DFT results

Q: What does PBEsol give for the (100) surface of LaMnAs in P4/nmm (6.0 Å film)?
A: The surface formation energy is 1.1 J m⁻².

Q: What does PBE give for a Nb_V center in V2HfMoO8 in Cmmm, #65 (substituted fraction x = 1/4) (remark: doubtful)?
A: The energy of substitution is -1.1 eV.

Task: estimate the LDA (VWN) result for an ultrathin sheet of thallium fluoride-II (1 monolayer).
Answer: calculated minimum direct band gap 3.492 eV

Q: What does PBEsol give for the (1 1 0) TiNbRuAl2 surface in I4mm, #107 (4.3 Å thick layer)?
A: The density of electronic states g(E) within roughly 0.2 eV on either side of the Fermi level is 0.599 states/eV per atom.

Task: estimate the revPBE result for the (11-20) GaAlNP surface in P3m1, #156 (8.6 Å thick layer).
Answer: electron affinity χ 3.5 eV

Task: estimate the RPBE result for a v_As[0] center (next to 4 In) in In5GaP4As2 in P1, #1 (supercell size: 24 atoms) (remark: doubtful).
Answer: total spin magnetic moment of the cell 0.211 Bohr magnetons and highest spin magnetic moment among all atomic sites 0.050 Bohr magnetons

Q: What does PBE give for the (0 1 0) CoAgCu3 surface in Imm2, #44 (3.7 Å thick layer) (remark: doubtful)?
A: The density of electronic states g(E) within roughly 0.2 eV on either side of the Fermi level is 0.987 states/eV per atom.

Q: What does BLYP+D3 give for ordered CsMgBr1.5I1.5 in P-6m2, #187?
A: The elastic stiffness coefficient c33 is 46.31 GPa, the elastic stiffness coefficient c44 is 6.94 GPa and the Poisson's ratio ν_H in the Hill approximation is 0.276.

Q: What does PBEsol give for the (11-20) ordered SnSi1.5Ge1.5C surface in R3m, #160 (7.5 Å thick layer)?
A: The surface formation energy is 0.6 J m⁻².

Q: What does PET-OMAD-S (machine-learned potential) give for the (1 1 0) PbGe surface in F-43m, #216 (4.6 Å thick layer)?
A: The surface formation energy is 0.5 J m⁻².

Q: What does PBEsol give for Al substituting for Pb (site 3 of 5) in Pb5Zr3Ti2O15 in Cm (1 in 5)?
A: The lattice parameter along the a axis is 17.22 Å, the b is 5.711 Å, the lattice constant c is 7.152 Å, the mean dopant–neighbour distance over the 3 closest atoms is 1.851 Å and the relative change in mean atomic volume is -0.635 %.

Task: estimate the PBEsol result for PdPt3S3Te in Pm.
Answer: bulk modulus B_0 121 GPa

Q: What does HSE06@PBE give for Cd3SSeTe in Imm2, #44?
A: The calculated minimum direct band gap is 1.134 eV.

Task: estimate the optB86b-vdW result for an ultrathin sheet of Hf2TiS6 in C2/m, #12 (2-layer slab).
Answer: electron affinity χ 5.8 eV

Task: estimate the LDA result for an ultrathin sheet of ordered Hf0.5Ti0.5Te1.5Se0.5.
Answer: density of electronic states g(E) within roughly 0.4 eV on either side of the Fermi level 0.362 states/eV per atom

Task: estimate the LDA result for a Bi_Sn center in ordered SnSe0.5Te0.5 in R-3m, #166 (substituted fraction x = 1/14).
Answer: energy of substitution 0.7 eV

Task: estimate the SevenNet-0 (machine-learned potential) result for Ga3BP4 in P-43m, #215.
Answer: ΔE_f -0.3 eV/atom

Task: estimate the WC result for the (1 1 0) chalcopyrite magnesium silicon arsenide surface in I-42d, #122 (12.6 Å thick layer).
Answer: calculated electronic band gap 1.0 eV
In experiments on bulk MgSiAs2 (I-42d), the optical gap is 1.83 eV (at an unstated temperature).

Task: estimate the HSE06@PBE result for a Hf_Zr center (next to 4 S and 4 Se) in a sheet of ZrSeS2 (substituted fraction x = 1/8).
Answer: calculated max. energy gap near E_F 1.894 eV and calculated energy gap between occupied and unoccupied states 1.894 eV

Q: What does PBEsol give for Ba2SrTi3O9 in Amm2, #38?
A: The lattice parameter along the a axis is 3.939 Å, the b is 16.86 Å and the lattice constant c is 5.645 Å.

Task: estimate the HSE06@PBE result for a v_Ga[0] center in ordered Ga0.5Al0.5N in Pmc21, #26 (supercell size: 32 atoms).
Answer: calculated max. energy gap near E_F 2.180 eV, calculated energy gap between occupied and unoccupied states 0.737 eV, total spin magnetic moment of the cell 3 Bohr magnetons and highest spin magnetic moment among all atomic sites 0.226 Bohr magnetons

Q: What does PBEsol give for the (0 1 0) GaAl2P2As surface in Imm2, #44 (7.8 Å thick layer)?
A: The calculated minimum direct band gap is 1.575 eV.

Task: estimate the PBEsol result for a Si_Ga center (6-fold site) in GaAlO3 in Cm, #8 (substituted fraction x = 1/6).
Answer: calculated max. energy gap near E_F 2.955 eV and calculated energy gap between occupied and unoccupied states 0.000 eV
When GaAlO3 (alloy, R-3c) is measured, the band gap is 6.45 eV (film, XPS energy-loss onset).

Task: estimate the PBEsol result for ordered PdGe0.5Si0.5 in P21/m, #11.
Answer: density of electronic states g(E) within roughly 0.2 eV on either side of the Fermi level 0.286 states/eV per atom